DFT results

Crystal	Symmetry	Case	Method	Remark	Volume per atom [Å^3/atom]	measured
tetragonal ordered Mg₀.₂₅Cd₀.₂₅Zn₀.₅O	No. 119	-	PBEsol	-	10.6	-
orthorhombic Fe₃NiO₆	No. 65	ε_[001] = -3%, uniaxial	r2SCAN	-	10.1	-
tetragonal ordered Ba₀.₅Sr₀.₅Ca₂PAs	No. 107	-	PBEsol	-	34.3	-
rock-salt ScN	Fm-3m	-	PBEsol	-	11.1	volume 10.94 Å³/atom (diffraction)
triclinic Pd₂La₃CaSi₂	No. 1	-	SevenNet-l3i5 (machine-learned potential)	-	25.6	-
Nb3Au4	I4/mmm	-	MACE-MPA-0 (machine-learned potential)	-	17.9	-
B20 MnSi	P213	-1% biaxial strain in the (110) plane	PBEsol	-	11.1	unstrained MnSi (P213): volume 11.82 Å³/atom (diffraction)
trigonal AlNiTlF₆	No. 149	+2.4% (0001) biaxial strain	HSE06	-	16.2	-
orthorhombic NiMg₂O₃	No. 71	-	SevenNet-0 (machine-learned potential)	-	9.5	-
orthorhombic Al₂ZnCu₃	No. 74	-	r2SCAN	-	12.7	-
cubic ZrLa	No. 221	-	PET-MAD-S 1.6 (machine-learned potential)	-	28.1	-
BaZrTi2O7	C2	-	r²SCAN-L	-	15.3	-
CaCu5-type Ni₅La	-	-	LDA	doubtful	13.2	volume 14.46 Å³/atom (diffraction)
Pt2NiSi3	R3m	-	r2SCAN	-	15.3	-
monoclinic ordered K₂Na₀.₅Li₀.₅BP₂	No. 8	P = 1 GPa	r2SCAN	-	24.8	-
rhombohedral MnLa₂ZnO₆	No. 148	-	HSE06	-	11.8	-